HSE06 gives ZrMoTe4 (space group Cm) (remark: doubtful: it includes the strain energy of another functional's geometry) a heat of formation of -0.55 eV/atom.
PET-MAD-S 1.6 (machine-learned potential) gives ZrTa2NbN4 (space group P4mm) a G$_H$ of 86.00 GPa, an aggregate Young's modulus Y (VRH) of 232.6 GPa, an elastic modulus C$_{11}$ of 416.0 GPa, an elastic modulus C$_{12}$ of 276.6 GPa, an elastic modulus C$_{13}$ of 126.2 GPa and an elastic modulus C$_{33}$ of 481.7 GPa.
EAM (force field) predicts that CoAg2Ni6Cu6 (space group Fmm2) has a V/N of 12.3 Å³/atom.
r2SCAN+SOC gives CrIr(11-20) (space group #187) (4.0 Å film) a specific surface energy of 2.48 J/m^2.
HSE06 gives a (001)-oriented film of Ba$_2$PdGa$_2$ (about 11 Å thick (on the ordered crystal's own axes), with In for the outermost Ga) an average DOS within approximately ±0.2 eV of the Fermi level of 0.722 states/eV per atom.
HSE06 predicts that ZrTa$_2$(10-10) (space group #194) (14.4 Å film) (remark: doubtful: it includes the strain energy of another functional's geometry) has a specific surface energy of 2.04 J/m^2.
HSE06 predicts that a neutral F vacancy (site 5 of 6) in a sheet of MnAs2F12 (45-atom cell) (remark: doubtful) has a VBM depth below vacuum of 8.12 eV.
r2SCAN predicts that NaTl$_2$CrCl$_6$ (space group #164) has a V/N of 28.3 Å³/atom.
r2SCAN-L predicts that Pb substituting for Sn in D019 Ti3Sn (space group P63/mmc) (1 in 6) (remark: doubtful: it includes the strain energy of another functional's geometry) has a ΔE$_{sub}$ of 0.92 eV.
HSE12s gives CaZrO3 (space group R-3) a m$_e$* of 1.95 mₑ.
SG4 predicts that a neutral tin antisite on the zirconium site (15-fold site) in Zr$_5$AlSn$_2$ (space group #15) (32-atom cell, from the pure elements) (remark: doubtful: it includes the strain energy of another functional's geometry) has an E$_f$ of 0.66 eV.
r2SCAN gives a hafnium-for-zirconium substitution in MgZr$_2$ (space group #12) (1 in 24) an average DOS within approximately ±0.4 eV of the Fermi level of 0.737 states/eV per atom.
LDA predicts that AgGaSO (space group I212121) (remark: doubtful: it includes the strain energy of another functional's geometry) has a heat of formation of -0.93 eV/atom.
r2SCAN predicts that BaPd$_5$Ga$_2$(100) (space group #71) (9.9 Å film) has a calculated E$_{gap}$ of 0.00 eV.
PBEsol gives S substituting for P in Cu3P (space group P63cm) (1 in 6) a ΔE$_{sub}$ of 0.67 eV.
MACE-MPA-0 (machine-learned potential) predicts that Rh$_4$Pd (space group #71) has a V/N of 14.4 Å³/atom.
r2SCAN gives the (010) surface of CrIr2Rh (space group Ama2) (9.3 Å film) an average nearest-neighbor distance of 2.600 Å, a height difference between the highest and lowest nuclei in the film of 7.598 Å and a minimum interatomic distance of 2.542 Å.
r2SCAN gives Au substituting for W in WO3 (space group P4/nmm) (1 in 8) (remark: doubtful: two programs disagree under PBEsol) a ΔE$_{sub}$ of 12.97 eV.
r2SCAN predicts that Sr$_2$Zn$_4$SnSi$_3$ (space group #115) has a calculated E$_{gap}$ of 0.00 eV.
HSE06+D3(BJ) gives a selenium-for-sulfur substitution (site 2 of 3) in In$_2$S$_3$ (space group #55) (1 in 24) a calculated maximum gap around the Fermi energy of 2.099 eV and a calculated HOMO-LUMO gap of 2.099 eV. When undoped In2S3 (beta, tetragonal, I41/amd) is measured, the band gap is 2.0 eV (single crystal, optical absorption).
PBEsol predicts that Nb$_2$WTiO$_8$(100) (space group #65) (6.8 Å film) has a vacuum work function of 4.17 eV.
r2SCAN gives Ba$_2$Zn$_2$PAsO(010) (space group #8) (6.1 Å film) an average nearest-neighbor distance of 2.290 Å, a height difference between the highest and lowest nuclei in the film of 4.630 Å and a minimum interatomic distance of 1.908 Å.
PBEsol predicts that SnSe(110) (space group #139) (6.0 Å film) has an average DOS within approximately ±0.2 eV of the Fermi level of 0.117 states/eV per atom.
HSE06 gives a tellurium-for-bromine substitution (next to 2 Na and 4 Tl) in NaTl$_3$Br$_4$ (space group #65) (12.5% Te) (remark: doubtful) a calculated maximum gap around the Fermi energy of 1.748 eV, a total spin magnetic moment of the cell of 0.000 μ_B and a maximum atom-resolved spin moment of 0.000 μ_B.